According to MACE-MPA-0 (machine-learned potential), V₂MoRu in P4/mmm has an E_form of -0.25 eV per atom.
According to GGA-PBEsol, Ba₂SrAl₂As₄ in C2/m has a lowest ω_opt(Γ) (< 0 if imaginary) of 55.57 cm-1.
At the optB88-vdW level, TaNi5 in F-43m (-1.2% uniaxial strain along [111]) shows a density of states within about 0.2 eV of the Fermi energy of 0.727 states/eV per atom.
According to r2SCAN+D3(BJ), In4Se5S in Cm has a me* of 0.33 m0.
In the lab, LiCoO2 (R-3m) shows a thermal conductivity of 4 W/(m K) (polycrystal, 280 K, steady-state). At the PET-MAD-S 1.6+D3(BJ) (machine-learned potential) level, layered lithium cobalt oxide shows an average lattice thermal conductivity at room temperature of 26.20 W/m·K, an in-plane (⊥ c) lattice thermal conductivity at room temperature of 35.68 W/m·K, a phonon thermal conductivity along the c-axis at room temperature of 7.248 W/m·K and a Tr(κL)/3 at room temperature with zero isotopic mass variance of 26.67 W/m·K.
According to r²SCAN, Mo₂RuIr₅Al₄ in I4/mmm (-1.6% uniaxial strain along [100]) has a unit-cell parameter c of 19.96 Å, a density of 13.75 g/cm³, a mean distance to the closest neighbouring atom of 2.574 Å, a minimum first-shell coordination distance d_min of Al of 2.522 Å, a longest Al bond length in the first coordination shell of 3.051 Å and a strain averaged over the two transverse directions of 0.488 %.
At the PET-OMAD-S (machine-learned potential) level, HfZr₃Pd₈ in Immm shows a lowest ω_opt(Γ) (< 0 if imaginary) of -30.56 cm-1.
At the M06-SX level, In₄AlGaP₄Sb₂ in P1 (on the lattice of In4AlGaAs4Sb2) shows a calculated minimum direct energy gap of 0.493 eV.